First-principles data

With PBEsol, we obtain for Cu3PBi in Pmm2 a volumetric mass density of 8.159 g/cm^3, a mean NN distance of 2.376 Å, a cell length a of 3.254 Å, a b of 3.848 Å, a c lattice constant of 6.999 Å and an average of the 6 shortest interatomic distances from the Bi site of 2.776 Å.
With PBEsol, we obtain for orthorhombic GeW in Pmma, orthorhombic a volumetric mass density of 14.26 g/cm^3, a mean NN distance of 2.677 Å, a cell length a of 4.398 Å, a b of 3.105 Å, a c lattice constant of 4.373 Å and an average of the 12 shortest interatomic distances from the Ge site of 2.821 Å.
Calculations on GeSiO4 in I41md with PBE yield a volumetric mass density of 5.127 g/cm^3, a mean NN distance of 1.798 Å, a cell length a of 6.173 Å, a c lattice constant of 5.600 Å and an average of the 6 shortest interatomic distances from the Ge site of 1.896 Å.
Calculations on tetragonal Ag₂BiPSr in I4mm, tetragonal with r2SCAN yield a volumetric mass density of 7.435 g/cm^3, a mean NN distance of 2.816 Å, a cell length a of 4.272 Å, a c lattice constant of 13.30 Å and an average of the 2 shortest interatomic distances from the Ag site of 2.622 Å.
With PBEsol, we obtain for tetragonal Co₂Pd₃Si₁₀ in I4/mmm, tetragonal a volumetric mass density of 5.551 g/cm^3, a mean NN distance of 2.379 Å, a cell length a of 3.820 Å, a c lattice constant of 29.44 Å and an average of the 8 shortest interatomic distances from the Pd site of 2.482 Å.
As measured, SrTiO3 (I4/mcm) has a = 5.511, c = 7.796 Å (diffraction). As measured, SrTiO3 (Pm-3m) has a density of 5.13 g/cm³ (synthetic). Calculations on tetragonal SrTiO3 in I4/mcm with PBE yield a volumetric mass density of 4.984 g/cm^3, a mean NN distance of 2.114 Å, a cell length a of 5.564 Å, a c lattice constant of 7.900 Å and an average of the 6 shortest interatomic distances from the Ti site of 1.974 Å.
Experiment gives Pd (Fm-3m) a density of 11.995 g/cm³ (293 K, X-ray). Calculations on dhcp palladium (initial space group P63/mmc) with PBE yield a volumetric mass density of 11.53 g/cm^3, a mean NN distance of 2.779 Å, a cell length a of 2.779 Å, a c lattice constant of 9.169 Å and a d_min(Pd–any atom) of 2.779 Å.
With PBE, we obtain for orthorhombic MoSi₈Ta₂Zr in C222, orthorhombic a volumetric mass density of 7.180 g/cm^3, a mean NN distance of 2.557 Å, a cell length a of 8.501 Å, a b of 8.721 Å, a c lattice constant of 4.827 Å and an average of the 14 shortest interatomic distances from the Ta site of 2.891 Å.
With PBEsol, we obtain for PdCo2Si6 in P-3m1 a volumetric mass density of 5.367 g/cm^3, a mean NN distance of 2.290 Å, a cell length a of 3.775 Å, a c lattice constant of 9.848 Å and an average of the 8 shortest interatomic distances from the Pd site of 2.489 Å.
With PBEsol, we obtain for monoclinic SSbScTe₂ in Pm, monoclinic a volumetric mass density of 5.359 g/cm^3, a mean NN distance of 2.708 Å, a cell length a of 6.992 Å, a b of 4.040 Å, a c lattice constant of 10.30 Å and an angle between the a and c axes of the conventional cell of 104.6 degrees.
Calculations on orthorhombic O₈SiSn₃ in Pmmm, orthorhombic with PBEsol yield a volumetric mass density of 6.353 g/cm^3, a mean NN distance of 1.949 Å, a cell length a of 3.097 Å, a b of 6.520 Å, a c lattice constant of 6.631 Å and an average of the 6 shortest interatomic distances from the Si site of 1.903 Å.
When Rb (Im-3m) is measured, the density is 1.53 g/cm³ (at STP). Calculations on hexagonal close-packed rubidium with PBE yield a volumetric mass density of 1.553 g/cm^3, a mean NN distance of 5.047 Å, a cell length a of 5.065 Å, a c lattice constant of 8.227 Å and a d_min(Rb–any atom) of 5.047 Å.
As measured, HgBr (I4/mmm) has a density of 7.51 g/cm³. With r2SCAN+D3(BJ), we obtain for HgBr in P63mc a volumetric mass density of 7.450 g/cm^3, a mean NN distance of 2.777 Å, a cell length a of 3.906 Å, a c lattice constant of 9.465 Å and a d_min(Hg–any atom) of 2.777 Å.
Calculations on monoclinic AlGa₂InS₆ in Cm, monoclinic with PBEsol yield a volumetric mass density of 3.942 g/cm^3, a mean NN distance of 2.318 Å, a cell length a of 15.68 Å, a b of 3.679 Å, a c lattice constant of 7.069 Å and an angle between the a and c axes of the conventional cell of 101.9 degrees.
With PBE, we obtain for orthorhombic AsAu₂Li₂Sb₃Sn₂ in Fmm2, orthorhombic a volumetric mass density of 6.745 g/cm^3, a mean NN distance of 2.707 Å, a cell length a of 9.341 Å, a b of 9.605 Å, a c lattice constant of 11.91 Å and an average of the 6 shortest interatomic distances from the Au site of 2.792 Å.
Experimentally, MgSiO3 (R-3) has a density of 3.8 g/cm³ (akimotoite) and a = 4.722, c = 13.56 Å (ilmenite, hexagonal setting, powder X-ray diffraction). Calculations on akimotoite (MgSiO3) in R-3 with PBE yield a volumetric mass density of 3.679 g/cm^3, a mean NN distance of 1.830 Å, a cell length a of 4.783 Å, a c lattice constant of 13.72 Å and an average of the 6 shortest interatomic distances from the Si site of 1.815 Å.
Measurements on FeNi2 (awaruite, Pm-3m) find a density of 8.1 g/cm³ (natural mineral, specific gravity, minor Co, S and SiO2). With PBE, we obtain for tetragonal FeNi₂ in I4/mmm, tetragonal a volumetric mass density of 8.594 g/cm^3, a mean NN distance of 2.504 Å, a cell length a of 2.513 Å, a c lattice constant of 10.60 Å and a d_min(Ni–any atom) of 2.504 Å.
With PBEsol, we obtain for tetragonal GeMgO₆Y₂ in P4/mmm, tetragonal a volumetric mass density of 5.747 g/cm^3, a mean NN distance of 1.988 Å, a cell length a of 3.772 Å, a c lattice constant of 7.531 Å and an average of the 12 shortest interatomic distances from the Y site of 2.673 Å.
Calculations on MoFeCu2 in Pmmm with PBEsol yield a volumetric mass density of 9.449 g/cm^3, a mean NN distance of 2.417 Å, a cell length a of 2.506 Å, a b of 3.996 Å, a c lattice constant of 4.894 Å and an average of the 12 shortest interatomic distances from the Cu site of 2.597 Å.
With PBEsol, we obtain for Cd2SSe in Pmn21 a volumetric mass density of 5.268 g/cm^3 and a mean NN distance of 2.552 Å.
In the lab, PdTe2 (CdI2 type, P-3m1) shows a density of 8.29 g/cm³ (polycrystal). With PBE, we obtain for cubic palladium ditelluride in Pa3̄, cubic a volumetric mass density of 8.082 g/cm^3, a mean NN distance of 2.760 Å, a cell length a of 6.673 Å and an average of the 4 shortest interatomic distances from the Te site of 2.813 Å.
With PBE, we obtain for full-Heusler AlFe₂Nb in Fm3̄m, cubic a volumetric mass density of 7.417 g/cm^3, a mean NN distance of 2.563 Å, a cell length a of 5.919 Å and an average of the 8 shortest interatomic distances from the Nb site of 2.563 Å.
Calculations on Si5C3 in P-43m with PBEsol yield a volumetric mass density of 2.934 g/cm^3, a mean NN distance of 1.986 Å, a cell length a of 4.640 Å and an average of the 4 shortest interatomic distances from the C site of 1.959 Å.
With PBEsol, we obtain for orthorhombic Ni₅Si₃ in Cmmm, orthorhombic a volumetric mass density of 7.346 g/cm^3, a mean NN distance of 2.343 Å, a cell length a of 6.311 Å, a b of 7.350 Å, a c lattice constant of 3.682 Å and an average of the 12 shortest interatomic distances from the Si site of 2.503 Å.